Calculated properties

Task: estimate the rev-vdW-DF2 result for β-silicon(IV) bromide (P = 1 GPa).
Answer: atomic volume 29.9 Å^3/atom
Measurements on SiBr4 (P21/c) at ambient pressure find a volume of 33.91 Å³/atom (147 K, diffraction).

Task: estimate the PET-OMat-S+D3(BJ) (machine-learned potential) result for ordered ZnSe0.4Te0.6 [I-4m2, #119] (uniaxial strain ∥ [001]: -1.5%).
Answer: atomic volume 25.8 Å^3/atom

Task: estimate the DFT (LDA) result for GaInNSb [Pmc21, #26].
Answer: atomic volume 20.7 Å^3/atom

Q: What does DFT (r2SCAN) give for Al2Ir [Fm-3m, #225]?
A: The atomic volume is 16.7 Å^3/atom.

Task: estimate the DFT (LDA) result for ordered Cd0.5Zn0.5Te [R3m, #160] ((0001) plane strained biaxially by -2.25%).
Answer: atomic volume 29.0 Å^3/atom

Task: estimate the DFT (PBEsol) result for FeBa2TeO6 [P4/mmm, #123] (P4/mmm atomic arrangement with 67% mixed pairs).
Answer: atomic volume 13.6 Å^3/atom

Task: estimate the PBE+D3(BJ) result for AuSn3 [Fm-3m].
Answer: atomic volume 23.9 Å^3/atom

Task: estimate the DFT (r2SCAN) result for cubic perovskite KSnI3 [Pm-3m] (at 2 GPa).
Answer: atomic volume 43.5 Å^3/atom

Q: What does PBE+D3(BJ) give for ordered W0.5Mo0.5NBr [P-6m2, #187]?
A: The atomic volume is 14.5 Å^3/atom.

Task: estimate the DFT (LDA) result for ScAlN2 [P4/mmm].
Answer: atomic volume 9.7 Å^3/atom

Task: estimate the PBE+D3(BJ) result for Pt3Ni2Ge2Si3 [Cmmm].
Answer: atomic volume 14.6 Å^3/atom

Task: estimate the DFT (r2SCAN) result for HgCd5S6 [P3m1, #156].
Answer: atomic volume 25.6 Å^3/atom

Q: What does DFT (PBE) give for Co3Fe8TiHo [Imm2, #44]?
A: The atomic volume is 12.8 Å^3/atom.

Task: estimate the PET-OMAD-S (machine-learned potential) result for Be2RbBO3F2 [R32, #155] (uniaxial strain ∥ [0001]: -2%).
Answer: atomic volume 12.4 Å^3/atom
In experiments on unstrained Be2RbBO3F2 (R32), the volume is 12.53 Å³/atom (293 K, diffraction).

Task: estimate the DFT (LDA) result for ZrPbN2 [P3m1, #156].
Answer: atomic volume 19.2 Å^3/atom

Q: What does PET-OMat-S (machine-learned potential) give for CrMo2WN4 [P3m1, #156] (uniaxial strain ∥ [0001]: -4.5%)?
A: The atomic volume is 9.5 Å^3/atom.

Task: estimate the SevenNet-0 (machine-learned potential) result for LuYIn4Ga2 [Pmm2].
Answer: atomic volume 23.2 Å^3/atom

Q: What does DFT (PBE) give for PdRh3 [Pm-3m]?
A: The atomic volume is 14.4 Å^3/atom.

Q: What does MEAM (force field) give for MnFe2 [Fmmm] (+1.6% biaxial strain in the (010) plane)?
A: The atomic volume is 12.1 Å^3/atom.

Task: estimate the DFT (r2SCAN) result for SrAuBi [P63/mmc] (+1% biaxial strain in the (10-10) plane).
Answer: atomic volume 30.5 Å^3/atom
When unstrained SrAuBi (P63/mmc) is measured, the volume is 28.80 Å³/atom (diffraction).

Task: estimate the r2SCAN+rVV10 result for MoTi3Si3Ge [Pmm2, #25].
Answer: atomic volume 14.7 Å^3/atom

Task: estimate the SevenNet-0 (machine-learned potential) result for CdBi2O4 [I4/mmm, #139] (P = 4 GPa).
Answer: atomic volume 14.9 Å^3/atom
Experiment gives CdBi2O4 (I41/amd) at ambient pressure a volume of 17.49 Å³/atom (293 K, diffraction).

Q: What does MACE-MPA-0 (machine-learned potential) give for ferroelectric LiNbO3 [R3c] (started as Cc)?
A: The atomic volume is 11.2 Å^3/atom.
Measurements on it find a volume of 10.63 Å³/atom (293 K, diffraction).

Q: What does SevenNet-l3i5 (machine-learned potential) give for Ta2VCN2 [P3m1]?
A: The atomic volume is 10.4 Å^3/atom.